Computed values

zirconium titanium nitride ZrTi₇N₄ (Cm, no. 8), (001) biaxial strain, ε = -1%; GFN1-xTB (tight binding) (remark: doubtful: it relaxed to a cell whose proportions differ from the given one's by over 8%); volume: 12.1 Å³ per atom
MnTe (manganese telluride) (P6₃/mmc, no. 194); optB88-vdW (remark: doubtful: it relaxed to a cell whose proportions differ from the given one's by over 8%); volume: 23.8 Å³ per atom [experiment: MnTe (Fm-3m): volume 26.73 Å³/atom (diffraction)]
ZrTi₃Si₃Ge (Pm, no. 6), (001) biaxial strain, ε = +1.2%; DFT-PBEsol; volume: 15.7 Å³ per atom
orthorhombic lanthanum tantalate; DFT-PBE; volume: 14.1 Å³ per atom [experiment: volume 13.61 Å³/atom (diffraction)]
strontium calcium ruthenium oxide SrCaRu₂O₆ (Amm2, no. 38), uniaxial [001] strain of +0.8%; MACE-MPA-0 (machine-learned potential); volume: 12.1 Å³ per atom
Cd2ZnN2 (I4/mmm), -1.5% uniaxial strain along [110]; DFT-PBEsol; volume: 14.4 Å³ per atom
Bi₃Sb₂Te₅ (R3̄m, no. 166); PET-OMat-S (machine-learned potential); volume: 32.0 Å³ per atom
WMoS₃Se (P3m1, no. 156), (0001) biaxial strain, ε = +1.6%; GFN1-xTB (tight binding) (remark: doubtful: it relaxed to a cell whose proportions differ from the given one's by over 8%); volume: 18.2 Å³ per atom
GeGa₂Te₄ (I4̄m2, no. 119); PET-MAD-S 1.6 (machine-learned potential); volume: 27.8 Å³ per atom
Mn2IrCu (Pmmm), -1.2% uniaxial strain along [100]; DFT-PBE; volume: 13.0 Å³ per atom
HfGeSi₂O₈ (P3m1, no. 156); PET-OMat-S (machine-learned potential); volume: 21.2 Å³ per atom
rhenium boride Re₃B (Cmcm, no. 63), (001) biaxial strain, ε = -1%; DFT-r2SCAN; volume: 12.2 Å³ per atom [experiment: unstrained Re3B (Cmcm): volume 12.21 Å³/atom (diffraction)]
SiGe (Cm, no. 8), uniaxial [010] strain of +1.2%; DFT-PBEsol; volume: 21.6 Å³ per atom
cubic antiperovskite Ba₃NSb (Pm3̄m, no. 221); MACE-MPA-0 (machine-learned potential); volume: 33.9 Å³ per atom
ScN (scandium nitride) (P6₃/mmc, no. 194); DFT (LDA); volume: 12.8 Å³ per atom [experiment: ScN (Fm-3m): volume 11.39 Å³/atom (diffraction)]
SnSi₃C₂Ge₂ (P3m1, no. 156), (0001) biaxial strain, ε = +2%; DFT (LDA); volume: 17.0 Å³ per atom
face-centered cubic hafnium; MACE-MPA-0 (machine-learned potential); volume: 22.2 Å³ per atom [experiment: Hf (P63/mmc): volume 22.35 Å³/atom (diffraction)]
Ge₃Si₃N₈ (Pm, no. 6), uniaxial [001] strain of +2%; MACE-MPA-0 (machine-learned potential); volume: 11.7 Å³ per atom
InTe (indium monotelluride) (P6̄m2, no. 187); SevenNet-0+D3(BJ) (machine-learned potential); volume: 35.4 Å³ per atom [experiment: InTe (Fm-3m): volume 29.22 Å³/atom (diffraction)]
magnesium zinc oxide MgZnO₂ (R3̄m, no. 166), uniaxial [0001] strain of -3%; CHGNet 0.3.0 (machine-learned potential); volume: 9.8 Å³ per atom
spinel CoNi₂O₄ (Fd3̄m, no. 227); SevenNet-l3i5 (machine-learned potential); volume: 10.7 Å³ per atom
γ-lanthanum, under 1 GPa pressure; DFT (LDA); volume: 32.5 Å³ per atom [experiment: La (Fm-3m) at ambient pressure: volume 37.03 Å³/atom (diffraction)]
Li2NbSe2 (P-4m2), P-4m2 order with 67% unlike pairs; DFT-r2SCAN; volume: 21.1 Å³ per atom
AlZrCN (P4/mmm, no. 123), (001) biaxial strain, ε = +1.5%; PET-OMAD-S (machine-learned potential); volume: 11.3 Å³ per atom
molybdenum manganese nitride MoMnN (Fdd2, no. 43); DFT-PBE; volume: 11.1 Å³ per atom
scandium zinc carbide ScZn₃C₂ (P6/mmm, no. 191); WC; volume: 12.1 Å³ per atom
GaN (gallium nitride); MACE-MPA-0 (machine-learned potential); volume: 11.7 Å³ per atom [experiment: volume 11.52 Å³/atom (diffraction)]
Ge₂BiSb₃Te₈ (Cm, no. 8); vdW-DF2; volume: 38.3 Å³ per atom
chromium lead oxide CrPbO₄ (Cmmm, no. 65); SevenNet-l3i5 (machine-learned potential); volume: 12.2 Å³ per atom [experiment: CrPbO4 (P21/c): volume 14.62 Å³/atom (diffraction)]
NbTi3C4 (R-3m), -2% biaxial strain in the (0001) plane; MACE-MPA-0 (machine-learned potential); volume: 10.2 Å³ per atom
iron indium titanium oxide FeIn₂TiO₆ (P6̄m2, no. 187); PET-OMat-S (machine-learned potential); volume: 12.4 Å³ per atom
Cs₂SnI₆ (cesium tin(IV) iodide) (Fm3̄m, no. 225), (110) biaxial strain, ε = +1%; r2SCAN+D3(BJ)-ATM; volume: 45.2 Å³ per atom [experiment: unstrained Cs2SnI6 (Fm-3m): volume 43.67 Å³/atom (293 K, diffraction)]